Q: What does DFT (r2SCAN) give for CoMn3Si4 (space group R3) (no spin)?
A: The calculated energy band gap is 0.00 eV.

Task: estimate the DFT (r2SCAN) result for gadolinium ferrite (space group Pnma).
Answer: calculated energy band gap 1.67 eV
When GdFeO3 (Pnma) is measured, the band gap is 2.18 eV (powder, UV-vis diffuse reflectance).